Calculated properties

When InGaTe3 [Cc] is calculated with HSE06, the cell volume per atom is 35 Å³ per atom.
We ran r2SCAN on GaLaTe2 [Cmcm] and found that its magnetic moment per atom is 0.0 μB/atom.
When Ga2MgLi6 [P-3m1] is calculated with r2SCAN+rVV10, the magnetic moment per atom is 0.0 μB/atom.
When YWN2 [P-1] is calculated with r2SCAN, the elastic shear modulus is 144 GPa and the Young's modulus is 359 GPa.
We ran r2SCAN on the (0 1 0) surface plane of MoVTi3 [C2/m] and found that its surface energy γ is 2.1 J/m2.
When alpha-Zr2O9P2 [C2/m] is calculated with r2SCAN, the theoretical density is 3.72 g cm⁻³, the energy above the lowest-energy combination of other phases is -25 meV per atom and the crystal binding energy relative to isolated atoms is 6.45 eV atom⁻¹.
We ran r2SCAN+U on LiMn4O8 [Cm] and found that its theoretical density is 4.31 g cm⁻³ and its energy above the lowest-energy combination of other phases is 40 meV per atom.
When 1T-RhTe2 [P-3m1] (no spin) is calculated with r2SCAN+rVV10, the formation energy from the elements is -0.4 eV atom⁻¹.
We ran r2SCAN+rVV10 on Tl2Cu2SnS4 [Ibam] and found that its cell volume per atom is 22 Å³ per atom. Experimentally, Tl2Cu2SnS4 (Ibam) has a volume of 22.58 Å³/atom (175 K, diffraction).
When GaPt2Ca3 [Fd-3m] is calculated with PBEsol, the theoretical density is 7.38 g cm⁻³, the energy above the lowest-energy combination of other phases is 160 meV per atom and the density of states at the Fermi level is 0.56 per eV per atom.
When Mn31CuN32 [I4/mmm] is calculated with r2SCAN, the elastic shear modulus is 127 GPa and the Young's modulus is 318 GPa.
We ran the study of a defect in HSE06 (with r2SCAN's lattice and size correction) on a Fe dopant on a Si site (FeSi) in 24R-SiC and found that its EC − ED (HSE06) is 2.22 eV, its acceptor transition level of the defect above the valence band maximum (HSE06) is 0.99 eV and its distance of the deepest charge transition level from the closer band edge, calculated with HSE06 is 0.99 eV.